Simulation summary

Formula & Symmetry & Case & Method & Remark & Result & experiment \\
\hline
PrLuAgZn & P4mm & at the lattice parameters of PrScAgZn & PBEsol & doubtful & near-Fermi-level density of states (DOS, window half-width ≈ 0.2 eV) 2.910 states/eV per atom; spin polarisation near the Fermi level 77.72 %; largest single-site spin moment (m$_{max}$) 2.103 μB & - \\
C40 WSi$_{2}$ & - & under biaxial strain of +2% in the (11-20) plane & PET-MAD-S 1.6 (machine-learned potential) & - & strain energy 14.39 meV/atom; average in-plane stress (tensile positive) 8.501 GPa & - \\
rock-salt GeSe & Fm-3m & - & PBE & - & volume 23 Å^3/atom & GeSe (Pnma): volume 22.57 Å³/atom (diffraction) \\
BaSrHf2O6 & P4/mmm & +0.8% biaxial strain in the (110) plane & PBEsol & - & volume 14 Å^3/atom & - \\
Ta$_{3}$NbO$_{10}$ & Pm & uniaxial strain ε = -0.5% along [010] & PBE & - & unit-cell parameter a 3.872 Å; cell length b 3.867 Å; c lattice constant 13.15 Å; ρ 6.710 g/cm³; mean NN distance 1.937 Å; min. Nb–1NN distance 1.893 Å & - \\
HgZn7Se4S4 & Pm & +1% biaxial strain in the (001) plane & Stillinger-Weber (force field) & - & volume 22 Å^3/atom & - \\
NbMo$_{3}$N$_{4}$ & P-6m2 & P-6m2 ordering, 6% unlike pairs & PBEsol & doubtful: it includes the strain energy of another functional's geometry & formation energy from the elements -0.8 eV per atom & - \\
Si$_{7}$Ge & P-43m & under biaxial strain of +2.4% in the (001) plane & GFN1-xTB (tight binding) & - & volume 23 Å^3/atom & - \\
ScCuS$_{2}$ & P3m1 & - & GW (G0W0 from PBEsol) & - & calculated direct gap E$_{g}$,dir 2.528 eV & smallest direct gap 2.3 eV (optical absorption) \\
Sc3YIn2Ga3P9 & P31m & - & vdW-DF & - & calculated band gap E$_{g}$ 0.0 eV & - \\
InCrBr$_{3}$ & P2$_{1}$/c & under biaxial strain of -1.5% in the (001) plane & r2SCAN+rVV10 & - & magnetic moment 0.8 μB per atom & - \\
Na2Bi2SO3 & Imm2 & at 2 GPa & PBE & - & volume 20 Å^3/atom & - \\
TaVO5 & I4mm & - & PW91 & - & calculated band gap E$_{g}$ 0.1 eV & - \\
PbZnTe$_{2}$ & I4/mcm & - & r²SCAN & - & volume 29 Å^3/atom & - \\
ThGa & Cmcm & - & LDA & - & near-Fermi-level density of states (DOS, window half-width ≈ 0.2 eV) 0.857 states/eV per atom; average electron speed at the Fermi level 3.942 10⁵ m/s & - \\
Hf$_{2}$Zr$_{3}$C$_{5}$ & R-3m & uniaxial strain ε = -1.5% along [1-100] & PET-OMAD-S (machine-learned potential) & - & volume 12 Å^3/atom & - \\